orthorhombic Al2O3 (alumina) in #60, P_{Al}, 1 out of 16
functional: DFT (PBEsol)
substitutional energy: 5.88 eV

monoclinic SiSe2 (silicon diselenide) in #14, Re_{Si} (site 2 of 2), 1 out of 8
functional: HISS
calculated largest spacing between adjacent energy levels near the Fermi level: 1.690 eV
calculated energy gap between occupied and unoccupied states: 1.690 eV
total spin moment ms of the cell: 1 μB
maximum atom-resolved spin moment: 0.650 μB
experiment: undoped SiSe2 (phase not stated): band gap = 2.4 eV

NiSnBi, (11-20) film, about 8 Å thick (on the ordered crystal's own axes), with Sb for the outermost Sn
functional: r2SCAN meta-GGA
E_vac − EF: 4.34 eV

cubic V4Co3CaO12 in #204
functional: AM05
DOS near EF (about ±0.4 eV): 0.929 states/eV per atom
spin polarization near EF: -35.72 %
maximum atom-resolved spin moment: 1.605 μB

rhombohedral Y8CTe3S3 in #166, H_{i} (q = 0), 30-atom host supercell
functional: r2SCAN meta-GGA
largest host-atom relaxation distance: 0.112 Å

AuCu3 in Pmmm
functional: r2SCAN+SOC
DOS near EF (about ±0.4 eV): 0.285 states/eV per atom

trigonal Cu7Ag2 in #162
functional: EAM (force field)
C44: 19.15 GPa
Hill-averaged Poisson ratio: 0.423
longitudinal acoustic velocity (polycrystalline average): 3.840 km s⁻¹
speed of sound (shear waves, polycrystal): 1.405 km s⁻¹
Debye temperature ΘD from the average sound velocity: 200.2 K

SiAs (silicon arsenide), V_{Si} (q = 0) (site 2 of 3) in a sheet, 36-atom host supercell
functional: HSE06 hybrid DFT
calculated largest spacing between adjacent energy levels near the Fermi level: 0.958 eV
calculated energy gap between occupied and unoccupied states: 0.885 eV

monoclinic ordered Cd0.8Hg0.2Se0.2Te0.8 in #8
functional: MACE-MPA-0 (machine-learned potential)
arithmetic mean of the Voigt and Reuss shear moduli: 12.86 GPa
modulus of elasticity (Hill average): 34.32 GPa
Hill-averaged Poisson ratio: 0.335
longitudinal acoustic velocity (polycrystalline average): 2.983 km s⁻¹
speed of sound (shear waves, polycrystal): 1.487 km s⁻¹
Debye temperature ΘD from the average sound velocity: 151.3 K

monoclinic LiCoPO4 (lithium cobalt phosphate) in #15, P_{Li} (q = 0), 42-atom host supercell
functional: r2SCAN meta-GGA
calculated largest spacing between adjacent energy levels near the Fermi level: 0.867 eV
calculated energy gap between occupied and unoccupied states: 0.867 eV
experiment: undoped LiCoPO4 (Pnma): optical gap = 4.6 eV (powder, main absorption edge in diffuse reflectance)

tetragonal AlWNbTi in #99, (110) slab, slab thickness = 6.9 Å
functional: HSE06 hybrid DFT
remark: doubtful: it includes the strain energy of another functional's geometry
surface energy: 2.54 J/m²

orthorhombic Co3Mo in #59
functional: HSE06 hybrid DFT
total magnetic moment per atom: 1.12 μ_B/atom